Simulation summary

Task: estimate the rev-vdW-DF2 result for Bi$_{2}$Mo$_{5}$Ti$_{2}$ in No. 139.
Answer: mean atomic volume 19 Å3/atom

Task: estimate the PBE0 result for beta-B$_{2}$HfO$_{5}$.
Answer: calculated E$_{g}$^dir 7.20 eV, calculated fundamental gap including spin–orbit effects 7.07 eV, density 6.87 g cm⁻³ and energy relative to competing phases -21 meV atom⁻¹

Q: What does HSE06 with spin-orbit coupling where it matters, averaged at 300 K, over all directions give for Al$_{2}$Te$_{4}$Zn in No. 121 (carriers: holes)?
A: The direction-averaged hole mass from HSE06 is 0.54 m0.

Q: What does r2SCAN give for a (131)-oriented HfN$_{3}$Sm$_{2}$ surface in No. 12?
A: The NH$_{3}$ adsorption energy ΔE$_{ads}$ in the molecular state from r2SCAN is -0.74 eV.

Task: estimate the r2SCAN result for 2H-S$_{2}$W in No. 194.
Answer: mean atomic volume 19 Å3/atom
When it is measured, the volume is 17.68 Å³/atom (diffraction).

Task: estimate the r2SCAN result for ordered Zn$_{2}$Ga$_{0.5}$Al$_{0.5}$AsSe$_{2}$ in No. 6.
Answer: mean atomic volume 23 Å3/atom

Q: What does r²SCAN+rVV10 give for a (40$\bar{1}$)-oriented Al$_{3}$BaLiN$_{4}$ surface in No. 8?
A: The γ$_{surf}$ is 1.2 J/m^2.

Q: What does r²SCAN+D4 give for ScCl2 in P63/mmc (remark: the magnetic order is undecided)?
A: The site magnetic moment (max.) is 0.51 Bohr magnetons, the volume magnetization μ$_{0M}$ is 0.00 T and the E(lowest non-FM order) − E(FM) is -1 meV per magnetic atom.

Q: What does r2SCAN give for Co$_{2}$Mo$_{3}$Si$_{3}$ in No. 6?
A: The E$_{form}$ of the lowest-energy stoichiometric antisite pair is -0.29 eV.

Q: What does HSE06 give for HfO$_{6}$Sn$_{2}$ in No. 31?
A: The calculated VBM–CBM gap is 3.5 eV.

Task: estimate the r2SCAN result for C$_{5}$Cr$_{6}$ in No. 12.
Answer: G 123 GPa and modulus of elasticity in tension 305 GPa

Q: What does r2SCAN give for Ca3Fe2Te2O12 in I41/acd?
A: The mean atomic volume is 13 Å3/atom.

Q: What does HSE06 give for ordered GaSe$_{0.5}$S$_{0.5}$ in No. 15?
A: The magnetic moment per atom is 0.0 Bohr magnetons per atom.

Q: What does r²SCAN, against HSE06's band edges give for F$_{\mathrm{O}}$ in thortveitite (O$_{7}$Sc$_{2}$Si$_{2}$)?
A: The defect donor level below the conduction band edge is 1.32 eV, the acceptor energy level E$_{A}$ measured from the top of the valence band is 5.07 eV and the energy depth of the deepest F-related level is 1.32 eV.

Q: What does PBEsol give for a (410)-oriented BaPdSi surface in No. 198?
A: The γ$_{surf}$ is 1.1 J/m^2.

Q: What does r2SCAN give for Ag27In4P in Pm-3m?
A: The E$_{f}$ is 0.0 eV per atom.